CuAu-ordered Ga0.5Al0.5N (-1% biaxial strain in the (001) plane) was studied in PBEsol, where its cell volume per atom equals 10.8 Å³ per atom.
TiSiO4 in F-43m was studied in PBEsol, where its cell volume per atom equals 20.6 Å³ per atom.
Within PBEsol, NiAs-type PtSn in P63/mmc is found to have a cell volume per atom of 20.0 Å³ per atom. In the lab, it shows a volume of 19.78 Å³/atom (diffraction).
Within GFN1-xTB (tight binding), cubic GaAs (at 8 GPa) is found to have a cell volume per atom of 21.6 Å³ per atom. In experiments on GaAs (F-43m) at ambient pressure, the volume is 22.59 Å³/atom (diffraction).
Within PBEsol, MgHgSeTe in R3m is found to have a cell volume per atom of 30.5 Å³ per atom.
EuGe2-type CaSi2 was studied in vdW-DF-C09, where its cell volume per atom equals 21.2 Å³ per atom. In experiments on it, the volume is 22.25 Å³/atom (diffraction).
Within PBEsol, NaCl-type SrSe (at 2 GPa) is found to have a cell volume per atom of 28.7 Å³ per atom. In the lab, SrSe (Fm-3m) at ambient pressure shows a volume of 30.23 Å³/atom (diffraction).
Within LDA, galena (PbS) in Fm-3m is found to have a cell volume per atom of 24.8 Å³ per atom. Experimentally, it has a volume of 25.86 Å³/atom (120 K, diffraction).
Sc3PbS4 in Pm-3m was studied in PET-OMAD-S (machine-learned potential), where its cell volume per atom equals 19.4 Å³ per atom.
Within PET-OMAD-S (machine-learned potential), C15 YIr2 in Fd-3m is found to have a cell volume per atom of 17.5 Å³ per atom. When it is measured, the volume is 17.58 Å³/atom (diffraction).
half-Heusler ScNiSb in F-43m (+1% biaxial strain in the (111) plane) was studied in LDA, where its cell volume per atom equals 18.0 Å³ per atom.
Within LDA, defect chalcopyrite HgGa2Te4 is found to have a cell volume per atom of 30.1 Å³ per atom.